First-principles data

* GeSb2O6 (R3): SevenNet-l3i5 (machine-learned potential) C44 29.80 GPa, isotropic Poisson ratio (VRH) 0.298, aggregate compressional wave velocity V_P 4.323 km s⁻¹, polycrystalline transverse sound velocity 2.317 km s⁻¹, θ_D from elastic constants 320.4 K
* VTiCN (P4/mmm): PET-MAD-S 1.6 (machine-learned potential) C44 111.5 GPa, isotropic Poisson ratio (VRH) 0.250, aggregate compressional wave velocity V_P 8.960 km s⁻¹, polycrystalline transverse sound velocity 5.171 km s⁻¹, θ_D from elastic constants 812.2 K
* TaCoCuAl (P4mm): PET-OMat-S (machine-learned potential) C44 118.1 GPa, isotropic Poisson ratio (VRH) 0.307, aggregate compressional wave velocity V_P 5.094 km s⁻¹, polycrystalline transverse sound velocity 2.688 km s⁻¹, θ_D from elastic constants 376.2 K
* palmierite-type Sr3P2O8: PET-MAD-S 1.6 (machine-learned potential) C44 45.43 GPa, isotropic Poisson ratio (VRH) 0.289, aggregate compressional wave velocity V_P 5.961 km s⁻¹, polycrystalline transverse sound velocity 3.247 km s⁻¹, θ_D from elastic constants 461.4 K
* fcc titanium: r²SCAN C44 65.70 GPa, isotropic Poisson ratio (VRH) 0.340, aggregate compressional wave velocity V_P 6.003 km s⁻¹, polycrystalline transverse sound velocity 2.955 km s⁻¹, θ_D from elastic constants 381.5 K [measured: Ti (P63/mmc): Poisson's ratio = 0.345 (polycrystal), longitudinal speed of sound = 6.05 km/s (iodide titanium crystal bar), transverse speed of sound = 3.12 km/s (at room temperature); Ti (α, P63/mmc): Debye temperature = 420 K (calorimetric)]
* Hg3SSeTe (P3m1): GGA-PBE C44 11.65 GPa, isotropic Poisson ratio (VRH) 0.354, aggregate compressional wave velocity V_P 2.803 km s⁻¹, polycrystalline transverse sound velocity 1.332 km s⁻¹, θ_D from elastic constants 141.2 K
* Pt2CoFe3 (P3m1): EAM (force field) C44 48.64 GPa, isotropic Poisson ratio (VRH) 0.381, aggregate compressional wave velocity V_P 4.143 km s⁻¹, polycrystalline transverse sound velocity 1.819 km s⁻¹, θ_D from elastic constants 263.1 K
* SnGe (P-3m1): GFN1-xTB (tight binding) C44 16.56 GPa, isotropic Poisson ratio (VRH) 0.391, empirical Vickers hardness estimate 1.945 GPa, aggregate compressional wave velocity V_P 3.593 km s⁻¹, polycrystalline transverse sound velocity 1.521 km s⁻¹, θ_D from elastic constants 167.6 K
* VMo2N3 (P-6): PET-OMat-S (machine-learned potential) C44 88.33 GPa
* YLaSe3 (P3m1): MACE-MPA-0 (machine-learned potential) C44 30.23 GPa, isotropic Poisson ratio (VRH) 0.390, aggregate compressional wave velocity V_P 3.619 km s⁻¹, polycrystalline transverse sound velocity 1.539 km s⁻¹, θ_D from elastic constants 168.7 K
* RuPdIrSi6 (P3m1): MACE-MPA-0 (machine-learned potential) C44 11.81 GPa
* face-centered cubic gold: GGA-PBEsol C44 35.22 GPa [measured: C44 = 42 GPa (fcc, 298 K)]